Calculated properties

PBE+U run on Ca2FeGe2O7 (No. 113) finished: cell volume per atom = 14.5 A^3/atom
AM05 run on hexagonal-diamond germanium (No. 194), at 4.5 GPa finished: cell volume per atom = 21.8 A^3/atom; vs experimental value: Ge (Fd-3m) at ambient pressure: volume = 22.63 Å³/atom (diffraction)
r2SCAN+D3(BJ)-ATM run on RuTiV2O8 (Imm2) finished: cell volume per atom = 10.1 A^3/atom
PBEsol run on ordered PbZr0.5Hf0.5O3 (No. 107) finished: cell volume per atom = 14.2 A^3/atom
PET-OMAD-S (machine-learned potential) run on Hg2O (Pn-3m) finished: cell volume per atom = 22.0 A^3/atom
PBEsol run on rock-salt HfN (Fm-3m), +1% biaxial strain in the (001) plane finished: cell volume per atom = 11.5 A^3/atom; vs experimental value: unstrained HfN (Fm-3m): volume = 11.53 Å³/atom (diffraction)
rev-vdW-DF2 run on ReWTe4 (No. 187) finished: cell volume per atom = 26.4 A^3/atom
r²SCAN run on wurtzite Si0.5Ge0.5, at 4 GPa finished: cell volume per atom = 20.4 A^3/atom
PBE+U run on La4CuCoO8 (No. 65) finished: cell volume per atom = 14.7 A^3/atom
PET-OMat-S (machine-learned potential) run on eskolaite (chromia) finished: cell volume per atom = 10.3 A^3/atom; vs experimental value: volume = 9.65 Å³/atom (diffraction)
MACE-MPA-0 (machine-learned potential) run on SrTl (No. 221) finished: cell volume per atom = 34.9 A^3/atom; vs experimental value: volume = 32.92 Å³/atom (diffraction)
PET-OMat-S (machine-learned potential) run on YNi (No. 221) finished: cell volume per atom = 19.3 A^3/atom; vs experimental value: YNi (Pnma): volume = 20.34 Å³/atom (diffraction)